First-principles data

At the DFT (PBEsol) level, Cr3HfCN3 [P4/mmm] shows a volume of 9.6 Å³/atom.
According to rev-vdW-DF2, Sn$_2$PtS$_6$ [#164] has a volume of 21.4 Å³/atom.
According to DFT (r2SCAN), KGeO2H [Cmcm] has a volume of 16.8 Å³/atom.
According to r2SCAN+D4, C$_6$H$_8$Cl$_4$Hg$_2$N$_2$ [#2] has a volume of 13.9 Å³/atom. Experiment gives C6H8Cl4Hg2N2 (P-1) a volume of 13.95 Å³/atom (100 K, diffraction).
At the SevenNet-l3i5 (machine-learned potential) level, Hf$_6$CdBi$_2$ [#189] (remark: doubtful: it relaxed to a cell whose proportions differ from the given one's by over 8%) shows a volume of 22.7 Å³/atom.
At the hybrid DFT (HSE06) level, NaAlS$_2$ [#122] shows a volume of 22.7 Å³/atom.
According to SevenNet-l3i5 (machine-learned potential), SnO$_2$ [#62] has a volume of 12.2 Å³/atom. Measurements on SnO2 (P42/mnm) find a volume of 11.92 Å³/atom (diffraction).
At the DFT (LDA) level, CoNi$_4$Cu$_3$ [#65] shows a volume of 10.3 Å³/atom.
At the hybrid DFT (HSE06) level, BaSiF$_6$ [#225] shows a volume of 19.7 Å³/atom. As measured, BaSiF6 (R-3m) has a volume of 13.08 Å³/atom (diffraction).
At the r2SCAN-L level, Ag [Im-3m] (at 5 GPa) shows a volume of 17.0 Å³/atom. Measurements on Ag (Fm-3m) at ambient pressure find a volume of 17.06 Å³/atom (diffraction).
According to hybrid DFT (HSE06), NbCr$_3$Al$_2$C$_2$ [#156] has a volume of 11.6 Å³/atom.
At the PET-OMat-S (machine-learned potential) level, CaMgSb [#139] shows a volume of 27.0 Å³/atom.
According to DFT (PBEsol), InAl$_6$P$_7$ [#160] (-2% [11$\bar{2}$0] uniaxial strain) has a volume of 20.9 Å³/atom.
At the MACE-MPA-0 (machine-learned potential) level, ScNbCoZn [P4mm] shows a volume of 15.9 Å³/atom.
At the DFT (PBEsol) level, Ti$_2$Ru$_3$IrCo$_2$ [#25] shows a volume of 12.9 Å³/atom.
According to DFT (PBEsol), SrMnIn3 [Pm-3m] (-1% uniaxial strain along [001]) has a volume of 25.5 Å³/atom.
At the DFT (PBEsol) level, Pb$_2$CoTeO$_6$ [#148] shows a volume of 12.7 Å³/atom. In the lab, Pb2CoTeO6 (Fm-3m) shows a volume of 12.82 Å³/atom (diffraction).
At the r2SCAN+D3(BJ)-ATM level, NbMoC2 [P-6] shows a volume of 10.9 Å³/atom.
At the vdW-DF3-opt2 level, As$_2$Se$_3$ [#164] shows a volume of 23.6 Å³/atom. Experimentally, As2Se3 (P21/c) has a volume of 25.93 Å³/atom (diffraction).
According to SevenNet-l3i5+D3(BJ) (machine-learned potential), C6H9InF3NO [P21/c] has a volume of 10.3 Å³/atom.
According to rev-vdW-DF2, ordered GaTe$_{0.5}$S$_{0.5}$ [#186] has a volume of 26.3 Å³/atom.
According to MACE-MPA-0 (machine-learned potential), Mn$_3$Co$_2$Ni$_7$ [#47] (under 8 GPa pressure) has a volume of 11.0 Å³/atom.
At the rVV10 level, TaWV2Se8 [Imm2] (no spin) shows a volume of 21.2 Å³/atom.
At the Stillinger-Weber (force field) level, CdZn$_5$S$_6$ [#146] (+3% [11$\bar{2}$0] uniaxial strain) shows a volume of 20.8 Å³/atom.